First-principles data

Crystal, Space group, Case, Method, Remark, Volume per atom [Å³ per atom], measured
Pb6SeS5, No. 12, +0.75% biaxial strain in the (010) plane, DFT-LDA, -, 25.1, -
LiAlH4, P-43m, +1.5% biaxial strain in the (110) plane, DFT (PBEsol), -, 10.9, unstrained LiAlH4 (P21/c): volume 11.47 Å³/atom (diffraction)
Na2TeO, No. 157, -, MACE-MPA-0 (machine-learned potential), -, 23.4, -
WSi, No. 187, -, DFT (PBE), -, 15.1, -
21R-SiC, No. 160, -, PET-OMat-S (machine-learned potential), -, 10.5, SiC (P3m1): volume 10.34 Å³/atom (diffraction)
WRuO4, No. 65, +1.2% biaxial strain in the (001) plane, DFT (PBE), -, 11.2, -
SnZr3Ge4, P-43m, -, PBE+rVV10L, -, 29.4, -
VMo4Si10, No. 139, at 2.5 GPa, DFT (PBEsol), -, 13.0, -
Zn2InCrO5, P63/mmc, -, PBE+U, -, 12.4, -
RuIr, P-6m2, -, PET-OMat-S (machine-learned potential), -, 14.1, -
Mg2PtGa, F-43m, -, DFT (PBE), -, 16.6, -
CeIr5, No. 191, -, DFT (PBEsol), -, 17.1, volume 17.43 Å³/atom (diffraction)
Si2Bi3PO14, No. 1, -, DFT (PBEsol), -, 12.9, -
Mg2WB6, No. 191, -1% biaxial strain in the (0001) plane, PET-OMat-S (machine-learned potential), -, 9.1, -
α-cristobalite SiO2, P41212, -, rigid-ion Morse (force field), -, 13.3, "volume 14.36 Å³/atom (301 K, diffraction)"
Cr3Pt9Ga4, No. 123, -, DFT (PBE), -, 15.0, -
Cs2Sn2Cl3Br3, No. 25, -, DFT (PBEsol), -, 35.9, -
bcc Fe, No. 229, -, SCAN, -, 11.4, "volume 11.77 Å³/atom (300 K, diffraction)"
Ga3Al2Sb5, R3m, at 6 GPa, PET-OMat-S+D3(BJ) (machine-learned potential), -, 26.4, -
KFe2F7, No. 65, -, PBE+U, -, 13.2, -
PtPd2, No. 139, +2% uniaxial strain along [100], EAM (force field), -, 14.8, -
Ba3ZrTi2O9, P4/mmm, -2.4% biaxial strain in the (001) plane, rigid-ion Morse (force field), -, 13.2, -
B2 TiZn, -, +0.8% biaxial strain in the (001) plane, PET-MAD-S 1.6 (machine-learned potential), -, 15.3, -
In3GaSe4, P3m1, +2% uniaxial strain along [1-100], MACE-MPA-0+D3(BJ) (machine-learned potential), -, 29.2, -
PrRu2Si2, No. 139, -, PET-OMat-S (machine-learned potential), -, 17.6, -
MnFeCo, No. 107, -, DFT (PBE), doubtful, 10.8, -
Y2Sc3In2N7, No. 160, -, PET-OMat-S+D3(BJ) (machine-learned potential), -, 12.5, -
CoIr2, No. 164, +2% biaxial strain in the (0001) plane, DFT (PBEsol), -, 13.4, -
Hf4C3N, No. 221, -, CHGNet 0.3.0 (machine-learned potential), -, 12.3, -
wurtzite SiGe, No. 186, -, GFN1-xTB (tight binding), -, 23.2, -
SnZrSe4, No. 164, -, PBE+D3(BJ), -, 25.0, -
CoAg2Al, No. 156, at 5 GPa, DFT-LDA, -, 13.8, -